First-principles data

HSE06 run on cesium indium arsenide (Cs3InAs2) (Ibam) finished: calculated least direct gap = 1.20 eV
HSE06 run on B2 O4 Sr1 (C2/c) finished: calculated least direct gap = 7.04 eV
PBEsol run on O6 Ra2 Sr1 Te1 (I4/m) finished: calculated least direct gap = 3.22 eV
HSE06 run on thallium yttrium telluride (TlYTe2) (R-3m) finished: calculated least direct gap = 2.00 eV
r²SCAN run on strontium magnesium nitride (SrMgN2) (P6_3/mmc) finished: calculated least direct gap = 0.11 eV
HSE06 run on Lu3 N2 O4 Ta1 (P1) finished: calculated least direct gap = 4.39 eV, density = 9.76 g/cm³
HSE06 run on LiBi2O3(IO3) (R3) finished: calculated least direct gap = 3.68 eV
r²SCAN+rVV10 run on Mo1 P3 S2 (P2/m) finished: calculated least direct gap = 1.13 eV
r²SCAN run on O2 Si1 (I-4) finished: calculated least direct gap = 6.90 eV [measured: O2 Si1 (P42/mnm): optical gap 8.75 eV (single crystal, 290 K, optical absorption threshold)]
HSE06 run on magnesium gallium telluride (MgGa2Te4) (I-42m) finished: calculated least direct gap = 1.24 eV
r²SCAN run on cubic KCaF3 finished: calculated least direct gap = 7.28 eV [measured: KCaF3 (Pnma): band gap 10.86 eV]
r²SCAN run on nickel oxide (Ni7O8) (Fm-3m) finished: calculated least direct gap = 1.11 eV
HSEsol run on LiAgSnTe2 (P4/nmm) finished: calculated least direct gap = 0.53 eV, density = 6.36 g/cm³, energy above competing phases = 19 meV/atom
HSE06 run on K2Na2PdSe4 (Cmmm) finished: calculated least direct gap = 1.36 eV
HSE06 run on ice XI (H2O) finished: calculated least direct gap = 7.56 eV [measured: H2O (ice, P63/mmc): optical gap 7.4 eV (ultraviolet absorption edge)]
HSE06 run on SbBO3 (R3c) finished: calculated least direct gap = 4.66 eV
HSE06 run on KCr(SeO4)2 (C2/m) finished: calculated least direct gap = 4.64 eV
HSE06 run on Ag2 Ge1 S3 (Cmc2_1) finished: calculated least direct gap = 1.86 eV, density = 4.69 g/cm³ [measured: smallest direct gap 2.13 eV (powder, UV-vis diffuse reflectance), density 4.82 g/cm³ (orthorhombic, experimental)]
r²SCAN+rVV10 run on Cl1 H2 Y1 (P2_1/m) finished: calculated least direct gap = 3.53 eV
HSE06+D3 run on Br4 Cl1 Cs1 La2 (I4/mcm) finished: calculated least direct gap = 0.82 eV, density = 5.16 g/cm³, energy above competing phases = 48 meV/atom
HSE06 run on barium lead thorium oxide (Ba2PbThO6) (Fm-3m) finished: calculated least direct gap = 4.59 eV
r²SCAN+U run on calcium scandium molybdenum oxide (CaScMoO4) (Imma) finished: calculated least direct gap = 3.47 eV
HSE06+D3 run on lead palladium oxide (PbPdO2) (Imma) finished: calculated least direct gap = 1.36 eV, density = 9.83 g/cm³, energy above competing phases = -34 meV/atom
HSE06 run on potassium thallium vanadium sulfide (K2TlVS4) (I-42m) finished: calculated least direct gap = 2.66 eV
HSE06 run on N1 Na1 O3 (Cmcm) finished: calculated least direct gap = 5.16 eV
HSE06 run on KMnP (P4/nmm) finished: calculated least direct gap = 2.08 eV
HSE06 run on lithium scandium zirconium oxide (LiScZrO4) (Pnma) finished: calculated least direct gap = 5.55 eV
r²SCAN+rVV10 run on Br2 N1 V1 (Imm2) finished: calculated least direct gap = 0.88 eV
r²SCAN run on manganese vanadium selenide (MnVSe2) (Pnnm) finished: calculated least direct gap = 1.29 eV
HSE06 run on Mg4 N4 Si1 (P-43m) finished: calculated least direct gap = 3.03 eV
PBE run on Tl3GaCl6 (P21/c) finished: calculated least direct gap = 2.95 eV
HSE06 run on K2MgBeP2 (Ibam) finished: calculated least direct gap = 2.46 eV